DFT results

In experiments on MgO3Ti (R-3), the density is 3.895 g/cm³ (geikielite) and a = 5.054, c = 13.898 Å (geikielite, ilmenite type, 299 K, X-ray diffraction). Calculations on geikielite (MgO$_{3}$Ti) (R$\bar{3}$, rhombohedral) with DFT (PBE) yield a ρ of 3.797 g cm⁻³, an average nearest-neighbor distance of 1.913 Å, a unit-cell edge length a of 5.096 Å, a c lattice constant of 14.02 Å and a minimum nearest-neighbour distance for Ti of 1.875 Å.

Calculations on Hg2AsI (P3m1) with DFT (PBE) yield a ρ of 6.846 g cm⁻³, an average nearest-neighbor distance of 2.730 Å, a unit-cell edge length a of 4.598 Å, a c lattice constant of 7.989 Å and an avg. NN distance at the I site (4 neighbors) of 3.248 Å.

Calculations on Ir$_{6}$MoNb (P$\bar{6}$m2, hexagonal) with DFT (r2SCAN) yield a ρ of 19.00 g cm⁻³, an average nearest-neighbor distance of 2.722 Å, a unit-cell edge length a of 5.532 Å, a c lattice constant of 4.425 Å and an avg. NN distance at the Ir site (12 neighbors) of 2.746 Å.

Calculations on BaO$_{6}$Sc$_{2}$Sn (R32, rhombohedral) with DFT (PBE) yield a ρ of 5.293 g cm⁻³, an average nearest-neighbor distance of 2.066 Å, a unit-cell edge length a of 5.732 Å, a c lattice constant of 14.62 Å and an avg. NN distance at the Sn site (3 neighbors) of 2.006 Å.

Calculations on ordered Mg$_{0.5}$Cd$_{0.5}$S (P4/mmm, tetragonal) with DFT (r2SCAN) yield a ρ of 4.356 g cm⁻³, an average nearest-neighbor distance of 2.674 Å, a unit-cell edge length a of 3.782 Å, a c lattice constant of 5.353 Å and an avg. NN distance at the Cd site (6 neighbors) of 2.675 Å.

With DFT (PBE), we obtain for GeSiO4 (Cc) a ρ of 2.395 g cm⁻³, an average nearest-neighbor distance of 1.683 Å, a unit-cell edge length a of 9.922 Å, a b-axis length of 10.54 Å, a c lattice constant of 9.849 Å and a β (conventional cell) of 117.5 degrees.

Calculations on Al$_{8}$Cu$_{3}$Ir (C2, monoclinic) with DFT (PBE) yield a ρ of 5.452 g cm⁻³, an average nearest-neighbor distance of 2.516 Å, a unit-cell edge length a of 7.706 Å, a b-axis length of 6.085 Å, a c lattice constant of 7.973 Å and a β (conventional cell) of 102.7 degrees.

With DFT (PBE), we obtain for InN$_{2}$Y (P3m1, trigonal) a ρ of 5.609 g cm⁻³, an average nearest-neighbor distance of 2.211 Å, a unit-cell edge length a of 3.733 Å, a c lattice constant of 5.684 Å and an avg. NN distance at the Y site (4 neighbors) of 2.252 Å.

Calculations on S$_{2}$Se$_{2}$VW (P3m1, trigonal) with PBE+D3(BJ) yield a ρ of 6.955 g cm⁻³, an average nearest-neighbor distance of 2.420 Å, a unit-cell edge length a of 3.216 Å, a c lattice constant of 12.18 Å and an avg. NN distance at the V site (6 neighbors) of 2.413 Å.

With DFT (PBE), we obtain for ordered Sn$_{0.25}$Si$_{0.75}$ (Pmma, orthorhombic) a ρ of 3.552 g cm⁻³, an average nearest-neighbor distance of 2.440 Å, a unit-cell edge length a of 3.993 Å, a b-axis length of 4.084 Å, a c lattice constant of 11.64 Å and an avg. NN distance at the Sn site (4 neighbors) of 2.683 Å.

Experiment gives CSi (phase not stated) a density of 3.217 g/cm³ (298 K). With DFT (r2SCAN), we obtain for CSi (Cm, monoclinic) a ρ of 3.159 g cm⁻³, an average nearest-neighbor distance of 1.749 Å, a unit-cell edge length a of 10.86 Å, a b-axis length of 2.829 Å, a c lattice constant of 4.515 Å and a β (conventional cell) of 114.3 degrees.

Calculations on Nb$_{5}$P$_{6}$Ta (P$\bar{6}$, hexagonal) with DFT (r2SCAN) yield a ρ of 6.380 g cm⁻³, an average nearest-neighbor distance of 2.441 Å, a unit-cell edge length a of 6.181 Å, a c lattice constant of 6.539 Å and an avg. NN distance at the P site (5 neighbors) of 2.495 Å.

With DFT (PBEsol), we obtain for Cu$_{2}$HfO$_{6}$W (R$\bar{3}$, rhombohedral) a ρ of 8.757 g cm⁻³, an average nearest-neighbor distance of 1.960 Å and a unit-cell edge length a of 5.198 Å.

With DFT (PBEsol), we obtain for AgF$_{2}$H (R$\bar{3}$m, rhombohedral) a ρ of 4.412 g cm⁻³, an average nearest-neighbor distance of 1.470 Å, a unit-cell edge length a of 3.692 Å, a c lattice constant of 14.05 Å and an avg. NN distance at the Ag site (6 neighbors) of 2.444 Å.

Calculations on NbSTe (R3m, rhombohedral) with PBE+D3(BJ) yield a ρ of 6.446 g cm⁻³, an average nearest-neighbor distance of 2.572 Å, a unit-cell edge length a of 3.463 Å, a c lattice constant of 18.79 Å and an avg. NN distance at the Nb site (6 neighbors) of 2.630 Å.

Calculations on C$_{2}$TaW (P4/mmm, tetragonal) with DFT (PBE) yield a ρ of 14.90 g cm⁻³, an average nearest-neighbor distance of 2.209 Å, a unit-cell edge length a of 3.124 Å, a c lattice constant of 4.440 Å and an avg. NN distance at the W site (6 neighbors) of 2.213 Å.

With DFT (PBEsol), we obtain for CuLu$_{2}$S$_{4}$ (I4/mmm, tetragonal) a ρ of 6.843 g cm⁻³, an average nearest-neighbor distance of 2.396 Å, a unit-cell edge length a of 4.301 Å, a c lattice constant of 14.21 Å and an avg. NN distance at the Lu site (9 neighbors) of 2.951 Å.

With DFT (PBEsol), we obtain for ordered Mg$_{0.25}$Hg$_{0.75}$S (Pm, monoclinic) a ρ of 6.333 g cm⁻³, an average nearest-neighbor distance of 2.500 Å, a unit-cell edge length a of 6.716 Å, a b-axis length of 4.141 Å, a c lattice constant of 7.111 Å and a β (conventional cell) of 90.02 degrees.

In the lab, MnSi (P213) shows a density of 5.9 g/cm³ (cubic) and a = 4.556 Å (B20 cubic, 300 K). Calculations on B20 MnSi with DFT (PBEsol) yield a ρ of 6.168 g cm⁻³, an average nearest-neighbor distance of 2.260 Å, a unit-cell edge length a of 4.472 Å and an avg. NN distance at the Si site (13 neighbors) of 2.568 Å.

Calculations on In2SeS (P-6m2) with PBE+D3(BJ) yield a ρ of 5.067 g cm⁻³, an average nearest-neighbor distance of 2.598 Å, a unit-cell edge length a of 3.956 Å, a c lattice constant of 16.48 Å and an avg. NN distance at the In site (4 neighbors) of 2.647 Å.

Calculations on CN$_{2}$Nb$_{6}$ (P$\bar{3}$1c, trigonal) with DFT (PBEsol) yield a ρ of 8.274 g cm⁻³, an average nearest-neighbor distance of 2.152 Å, a unit-cell edge length a of 5.300 Å and a c lattice constant of 9.857 Å.

With DFT (PBEsol), we obtain for TiTa (R-3m) a ρ of 10.88 g cm⁻³, an average nearest-neighbor distance of 2.908 Å, a unit-cell edge length a of 2.915 Å, a c lattice constant of 14.23 Å and a minimum nearest-neighbour distance for Ti of 2.908 Å.

With DFT (PBEsol), we obtain for CCrHfN (R3m, rhombohedral) (remark: not the ground state) a ρ of 10.42 g cm⁻³, an average nearest-neighbor distance of 2.128 Å, a unit-cell edge length a of 3.119 Å, a c lattice constant of 14.56 Å and an avg. NN distance at the Cr site (6 neighbors) of 2.123 Å.

Experimentally, H2KN (P21/m) has a density of 1.64 g/cm³ (298 K). With PBE+D3(BJ), we obtain for H$_{2}$KN (P4$_{2}$/ncm, tetragonal) a ρ of 1.833 g cm⁻³, an average nearest-neighbor distance of 1.481 Å, a unit-cell edge length a of 4.956 Å, a c lattice constant of 8.134 Å and an avg. NN distance at the K site (8 neighbors) of 2.829 Å.